DFT results

NaMgPb (space group P4/nmm) / r2SCAN meta-GGA / calculated bandgap 0.0 eV
Tl₄CdNb₂O₈ (space group P-4) / HSE06 hybrid DFT / calculated bandgap 2.7 eV
Ag₂Al₂Te₃S (space group C2) / HSE06 hybrid DFT / calculated bandgap 2.2 eV
Li2BaS2 (space group I4/mmm) / HSE06 hybrid DFT / calculated bandgap 2.9 eV
BaMg₄SnBi₂ (space group R-3m) / PBE0 / calculated bandgap 1.3 eV
SrHg₃Ti₄O₁₂ (space group Im-3) / HSE06 hybrid DFT / calculated bandgap 3.1 eV
Ag₂MgSiTe₄ (space group I-42m) / HSE06 hybrid DFT / calculated bandgap 1.4 eV
Ga₃Al₄ (space group R-3m) / r2SCAN meta-GGA / calculated bandgap 0.0 eV
NaZn₂ScO₄ (space group R-3m) / HSE06 hybrid DFT / calculated bandgap 3.8 eV
KSnSb (space group R3m) / HSE06 hybrid DFT / calculated bandgap 0.8 eV; vs observed: KSnSb (P63mc): optical gap = 0.54 eV (from a Tauc plot for an indirect gap, at an unstated temperature, by diffuse reflectance)
Ca₂TiS₄ (space group Pbam) / r2SCAN+rVV10 / calculated bandgap 0.7 eV
ZnBe₃Se₄ (space group P-43m) / DD-r2SCANH with spin-orbit coupling / calculated bandgap 3.9 eV
FeAlF₅ (space group Cmcm) / r2SCAN+U / calculated bandgap 3.8 eV
CuGe₂O₅ (space group Pnma) / HSE06 hybrid DFT / calculated bandgap 4.3 eV
SrLaNb₂O₃N₃ (space group Pmc2₁) / HSE06 hybrid DFT / calculated bandgap 2.7 eV
Ga₂Al₃SI₉ (space group P1) / HSE06 hybrid DFT / calculated bandgap 4.2 eV